crystal & symmetry & system & functional & remark & result & experiment \\
\hline
ordered Mg$_{0.125}$Zn$_{0.875}$O & P3m1 & zinc-on-magnesium antisite defect, in the growth that favours it most & r²SCAN with HSE06 band edges & - & formation energy with Fermi level in mid gap -0.10 eV & - \\
Y$_{3}$MgZn$_{4}$ & R$\bar{3}$m & (01$\bar{1}$8) face, outermost layer Y, subsurface YMgZn$_{4}$ & r2SCAN meta-GGA & - & work function 3.53 eV & - \\
(10-2) Sr2GaWO6 surface & No. 14 & outermost layer a half-occupied layer of Ga, subsurface O, from the bulk band edges & HSE06 hybrid DFT & - & ionization potential 3.78 eV & - \\
2H-tungsten diselenide & - & complex of a vacant tungsten site and a nitrogen substitutional on selenium & HSE06 hybrid DFT & shallow levels aren't counted & lowest stable charge -3 e & - \\
Mg$_{2}$VN$_{3}$ & Cmc2$_{1}$ & lithium substitutional on magnesium, in the growth that favours it most & r²SCAN with HSE06 band edges & further charges may be stable & formation energy with Fermi level in mid gap 1.44 eV & - \\
TiMoN$_{2}$ & Pmmn & (010) face, outermost layer half a plane of N, subsurface TiMo & r2SCAN meta-GGA & - & tensile surface stress averaged over directions 0.4 N/m & - \\
W$_{3}$O$_{7}$(PO$_{4}$) & P2$_{1}$2$_{1}$2$_{1}$ & - & r2SCAN meta-GGA & - & volume 13.8 Å³ per atom & volume = 13.63 Å³/atom (diffraction) \\
SrMg3TiN4 & I41/a & Ti on Mg's site, site 16f at 0.02 0.41 0.06, in the growth that favours it most & r²SCAN with HSE06 band edges & further charges may be stable & formation energy with Fermi level at valence band top (charge +2) -3.87 eV & - \\
Ba$_{4}$Ti$_{3}$O$_{10}$ & Fmm2 & potassium substitutional on barium, site 8c at 0 0.2 0.0, in the growth that favours it most & r²SCAN with HSE06 band edges & - & formation energy with Fermi level at valence band top (charge +1) 1.22 eV; formation energy with Fermi level at valence band top (charge -1) 1.83 eV & - \\
rutile stannic oxide & - & zinc substitutional on tin, in the growth that favours it most & r²SCAN with HSE06 band edges & - & formation energy with Fermi level in mid gap 3.71 eV & - \\
calcium cyanamide & R$\bar{3}$m & interstitial copper & HSE06 hybrid DFT & further charges may be stable & transition level above valence band (+1/-1) 3.64 eV; transition level below conduction band (+1/-1) 1.17 eV & - \\
MgNi$_{2}$O$_{3}$ & Immm & (010) face, outermost layer MgNi$_{2}$O$_{3}$, subsurface MgNi$_{2}$O$_{3}$ & r²SCAN+U & - & surface energy 1.13 J/m² & - \\
rock-salt tin monotelluride & - & - & r²SCAN+rVV10 & - & formation energy -0.28 eV per atom & formation enthalpy = -61.9 kJ/mol (298.15 K) \\
V$_{0.062}$Ti$_{0.938}$O$_{2}$ & Pbca & statistically disordered mixed crystal & r2SCAN meta-GGA & - & mean nearest neighbour distances (Ti–O) 1.96 Å; mean nearest neighbour distances (V–O) 1.94 Å & - \\
AuAsO4 & C2/c & O vacancy, site 8f at 0.18 0.09 0.78 & r²SCAN with HSE06 band edges & further charges may be stable & transition level above valence band (0/-1) 3.12 eV; transition level below conduction band (0/-1) 0.60 eV & - \\
SrCu$_{9}$Sn$_{4}$ & I4/mcm & (001) face, outermost layer 2 Cu, subsurface 2 Sn & r2SCAN meta-GGA & - & work function 4.49 eV & - \\